{"formula": "V4GaGeC2", "sg": "P-6m2", "xc": "DFT (r2SCAN)", "net moment [μB/atom]": 0.00}
{"formula": "Cd₂ZnTe₃", "sg": "Cc, No. 9", "case": "In_Cd defect", "xc": "r2SCAN+rVV10, against HSE06's band edges", "defect's deepest level, from the nearer band edge [eV]": 0.07, "dopant donor level below the conduction-band bottom [eV]": 0.07}
{"formula": "Ba₁₅CrSn₈Te₂₄", "sg": "P1, No. 1", "xc": "HSEsol", "computed band gap [eV]": 1.92}
{"formula": "Hf₆PtBi₂ (101̄0) surface", "sg": "P6̄2m, No. 189", "xc": "DFT (r2SCAN)", "work function [eV]": 4.09}
{"formula": "HfMoTc (041) surface", "sg": "Cmcm, No. 63", "xc": "DFT (r2SCAN)", "work function [eV]": 3.79}
{"formula": "Ag₈Mg₃Ga₄TaF₂₈", "sg": "P1, No. 1", "xc": "DFT (r2SCAN)", "volume [Å³/atom]": 13.1}
{"formula": "ZnGa2GeN4", "sg": "I-42m", "xc": "G0W0 with spin-orbit coupling", "computed band gap [eV]": 3.23, "experiment": "ZnGa2GeN4 (alloy, P63mc): band gap 3.02 eV"}
{"formula": "Y₃MgZn₄", "sg": "R3̄m, No. 166", "xc": "r2SCAN+rVV10", "remark": "47% if the elements aren't told apart", "share of the equilibrium shape on its main form of face [%]": 28}
{"formula": "Tb2Ag2Zn15", "sg": "R-3m", "case": "(0001) surface", "xc": "RPBE", "remark": "on the TbZn3 side of (0001), next to Tb and Zn", "energy of CH4's fragments side by side in RPBE [eV]": 0.63}
{"formula": "Hf₃ZnN (130) surface", "sg": "Cmcm, No. 63", "xc": "DFT (r2SCAN)", "adsorption energy of whole H2 in r2SCAN [eV]": -0.39}
{"formula": "delta-TiN", "xc": "RPA on RPBE's orbitals, for r2SCAN+rVV10's lowest face", "surface energy by the RPA [J/m²]": 1.73}
{"formula": "As4S4", "sg": "C2/c", "case": "interstitial Zn", "xc": "the study of a defect (r2SCAN+rVV10, against HSE06's band edges)", "defect's formation energy in mid-gap, under the growth that favours it [eV]": 2.66, "interstitial's formation energy in mid-gap, from its element [eV]": 1.03}
{"formula": "BiSc₆Se₅", "sg": "C2/m, No. 12", "xc": "r2SCAN+rVV10", "elongation of the equilibrium shape": 1, "flatness of the equilibrium shape": 1.004, "share of the equilibrium shape on its main form of face [%]": 67, "mean surface energy of the equilibrium shape [J/m²]": 0.65, "formation energy of a 5 nm particle [eV per atom]": -1.518, "sphericity of the equilibrium shape": 0.81}
{"formula": "HfTaB₂", "sg": "Pmmn, No. 59", "xc": "DFT (r2SCAN)", "density [g/cm³]": 13.17, "energy above competing phases [meV/atom]": 29, "cohesive energy [eV/atom]": 7.49, "states at Fermi level [per eV per atom]": 0.46}
{"formula": "Lu₁₅InO₁₆Se₈", "sg": "Cm, No. 8", "xc": "r2SCANh", "computed band gap with spin-orbit coupling [eV]": 2.32, "density [g/cm³]": 9.31, "energy above competing phases [meV/atom]": 34}
{"formula": "ZrWSi", "sg": "Pnma", "xc": "DFT (PBEsol)", "lowest plasma frequency of any direction [eV]": 2.89, "highest plasma frequency of any direction [eV]": 3.69, "plasma frequency along a [eV]": 3.69, "plasma frequency along b [eV]": 2.89, "plasma frequency along c [eV]": 3.14, "root-mean-square Fermi velocity [10⁵ m/s]": 4.06}
{"formula": "TcRu (0001) surface", "sg": "P6̄m2, No. 187", "xc": "the study of adsorption in the RPA (on RPBE's orbitals and structures)", "energy of CO on one atom less that at its best other site, in the RPA [eV]": -0.17}
{"formula": "BaPr2PdO5", "sg": "P4/mbm", "xc": "DFT (r2SCAN)", "bulk modulus [GPa]": 131}
{"formula": "alpha-AgSbS2", "sg": "C2/c", "xc": "hybrid DFT (HSE06)", "computed band gap [eV]": 1.99, "experiment": "band gap 1.7 eV (miargyrite)"}
{"formula": "GeNbSe₆", "sg": "P1̄, No. 2", "xc": "r2SCAN+rVV10", "barrier to sliding [meV/Å²]": 4.62, "barrier to sliding, at the harder gap if there are two [meV/Å²]": 4.62}
{"formula": "Nb₂Al₃ (101) surface", "sg": "Fdd2, No. 43", "xc": "DFT (r2SCAN)", "surface energy [J/m2]": 1.84}
{"formula": "PbBi₂Te₄", "sg": "R3̄m, No. 166", "xc": "the study of doping limits (r2SCAN+rVV10, against HSE06's band edges)", "p-type doping limit above the valence-band top [eV]": 0.15, "n-type doping limit below the conduction-band bottom [eV]": 0.25}
{"formula": "ThTaN₃ (121) surface", "sg": "Pnma, No. 62", "xc": "DFT (r2SCAN)", "surface energy [J/m2]": 1.54}
{"formula": "CuZn₈Be₈Ge₁₆N₃₂", "sg": "P2, No. 3", "case": "no spin", "xc": "DFT (r2SCAN)", "volume [Å³/atom]": 10.4}
{"formula": "Bi₄Te₅S", "sg": "R3̄m, No. 166", "xc": "rev-vdW-DF2", "net moment [μB/atom]": 0.00}
{"formula": "Na₂Ga₇Ge", "sg": "P4̄m2, No. 115", "xc": "r2SCAN+rVV10", "density [g/cm³]": 5.12, "cohesive energy [eV/atom]": 2.90, "states at Fermi level [per eV per atom]": 0.194}
{"formula": "Sr2NiMoO6", "sg": "C2/m", "xc": "hybrid DFT (HSE06)", "computed band gap [eV]": 3.61, "experiment": "Sr2NiMoO6 (I4/m): band gap 2.1 eV (nanostructure, optical absorption)"}
{"formula": "W₃Mn₃B₄ (013) surface", "sg": "Amm2, No. 38", "xc": "DFT (r2SCAN)", "surface energy [J/m2]": 3.10}
{"formula": "Zn₂TaN₃", "sg": "Cmc2₁, No. 36", "case": "Cdᵢ defect", "xc": "r2SCAN, against HSE06's band edges", "defect's donor level, below the conduction-band bottom [eV]": 0.72, "defect's deepest level, from the nearer band edge [eV]": 0.72}
{"formula": "δ′-Ti₂N", "sg": "I4₁/amd, No. 141", "case": "V_N⁰ defect", "xc": "DFT (r2SCAN)", "change of the net moment by a vacancy [μB]": 0.00}
{"formula": "Gd₃Sn", "sg": "Pm3̄m, No. 221", "xc": "DFT (r2SCAN)", "energy of formation [eV/atom]": -0.54}
{"formula": "langbeinite-type Rb₂Ca₂(SO₄)₃ (110) surface", "xc": "DFT (r2SCAN)", "remark": "perhaps lowered by a distortion", "surface energy [J/m2]": 0.60}